In5P3As2 (Cm), neutral P vacancy (site 2 of 3), 30-atom cell by HSE06+D3(BJ) (remark: doubtful) → net spin moment of the cell 1 μB
GaNbO₄ (gallium orthoniobate) (C2/m, no. 12), (100)-oriented surface, 17.9 Å film by DFT (PBEsol) → surface energy 1.27 J/m2
Au1 Pb2 Sn2(100) slab (Aea2, no. 41), 10.4 Å film by DFT (PBEsol) → work function 3.95 eV
rock-salt SnSe (Fm-3m) by DFT (r2SCAN) (remark: doubtful: it includes the strain energy of another functional's geometry) → formation energy -0.42 eV/atom [experiment: SnSe (Pnma): formation enthalpy = -88.6 kJ/mol]
C2 Hf1 N2 Nb3 (P-6m2, no. 187), O on the N site, 1 in 8 by MACE-MPA-0 (machine-learned potential) → substitution energy -1.70 eV
Cd1 O3 S1 Zn3 (Pm, no. 6), Sb on the Cd site, under +1.5% of biaxial strain in the (001) plane (on the ordered crystal's own axes), 1 in 4 by DFT (PBEsol) → substitution energy 1.05 eV
As2 Ga3 P1(010) slab (Imm2, no. 44), 17.8 Å film by SCAN → ionization potential 5.20 eV
2H-tungsten(IV) telluride by r²SCAN+rVV10 → calculated widest gap near the Fermi level 0.882 eV, calculated gap between filled and empty levels 0.882 eV [experiment: WTe2 (1T' monolayer, Pmn21): band gap = 0.06 eV (monolayer, film, doped, ARPES)]
indium monoantimonide-I(110) slab, 6.9 Å film by PET-OMat-S (machine-learned potential) → surface energy 0.36 J/m2
As1 S2 Se1 Tl3 (Cm, no. 8) by DFT (PBEsol) → transverse speed of sound in a polycrystal 1.134 km/s, elastic Debye temperature 127.0 K
ordered Ta₀.₅Nb₀.₅N (Amm2, no. 38), neutral N vacancy, under +3% of biaxial strain in the (11-20) plane, 32-atom cell by DFT (PBE) → density of states within about 0.4 eV of the Fermi level 0.273 states/eV per atom
Ta₂O₅ (tantalum(V) oxide) (Cmmm, no. 65), neutral Ta vacancy, 28-atom cell by DFT (PBEsol) (remark: doubtful: the moment doesn't fit the electron count, so bands are partly filled on this k-mesh) → net spin moment of the cell 1.924 μB, largest spin moment on one atom 0.825 μB
MnP-type NiSi (Pnma), (100) surface, 7.7 Å film by DFT (PBE) → density of states within about 0.2 eV of the Fermi level 0.556 states/eV per atom
ordered Zr₀.₅Ti₀.₅Si(100) slab (Pmn2₁, no. 31), 7.5 Å film by SevenNet-0 (machine-learned potential) → surface energy 1.79 J/m2
Al (aluminium) (Fm-3m, no. 225), (001)-oriented surface, 8.0 Å film by r²SCAN+D4 (remark: doubtful) → density of states within about 0.2 eV of the Fermi level 0.419 states/eV per atom
ordered Hf₀.₂₅Zr₀.₇₅C (Cmmm, no. 65) by DFT (PBE) → density of states within about 0.4 eV of the Fermi level 0.160 states/eV per atom
Ta2MoCo (Fm-3m), (110) surface, 6.7 Å film by rev-vdW-DF2 → work function 4.84 eV
Mo1 Ti1(010) slab (Cmmm, no. 65), 9.3 Å film by PET-OMat-S (machine-learned potential) → surface energy 1.94 J/m2
In1 S1 Sb1 Te2 (R3m, no. 160) by PET-OMat-S+D3(BJ) (machine-learned potential) → lowest optical phonon at the zone centre (negative if imaginary) 47.51 cm⁻¹
dolomite-type BaB₂TiO₆ by DFT (r2SCAN) (remark: doubtful: it includes the strain energy of another functional's geometry) → formation energy -3.07 eV/atom
blue gold (AuIn₂), (110)-oriented surface, 9.2 Å film by DFT (r2SCAN) → mean distance to the nearest neighbour 2.838 Å, distance between the film's outermost nuclei 7.357 Å, shortest distance between two atoms 2.795 Å
alpha-tungsten silicide, Ga on the Si site, under -0.5% of biaxial strain in the (001) plane, 25% Ga by DFT (PBEsol) → density of states within about 0.4 eV of the Fermi level 0.283 states/eV per atom
C1 N1 Nb1 Ta1 (Pmm2, no. 25), neutral Ta vacancy (next to 4 C and 2 N), 32-atom cell, from the pure elements by DFT (r2SCAN) → formation energy 4.36 eV
Hf1 O8 Sn3 (C2/m, no. 12), N on the O site (site 3 of 3), 12.5% N by DFT (PBEsol) → net spin moment of the cell 1 μB, largest spin moment on one atom 0.590 μB
Al4 Ge1 O8(001) slab (C2/m, no. 12), 22.8 Å film by DFT (PBE) → ionization potential 6.58 eV
Fe1 Se4 Ta1 (Cm, no. 8), freestanding sheet, 1 layer by optB88-vdW → work function 5.07 eV
BaCa2As2 (Cmc21), (100) surface, 6.9 Å film by DFT (PBEsol) → mean distance to the nearest neighbour 2.935 Å, distance between the film's outermost nuclei 5.539 Å, shortest distance between two atoms 2.760 Å
Mo1 Ni1(110) slab (P4/mmm, no. 123), 7.4 Å film by SevenNet-l3i5 (machine-learned potential) → surface energy 2.12 J/m2
Cl1 Ga2 I1 Te2 (P2/m, no. 10), freestanding sheet, 1 layer by PBE+D3(BJ) (remark: doubtful) → electron affinity 4.39 eV
C1 N1 Nb1 Ti1 (P4/mmm, no. 123), neutral N antisite on the C site, 32-atom cell, from the pure elements by DFT (PBEsol) (remark: doubtful) → formation energy -1.48 eV
ordered W₀.₅Mo₀.₅Se₂ (C2/m, no. 12) by MACE-MPA-0+D3(BJ) (machine-learned potential) → volume 20.6 Å³/atom
B1 zinc monoxide(110) slab, 4.5 Å film by PET-MAD-S 1.6 (machine-learned potential) → surface energy 1.93 J/m2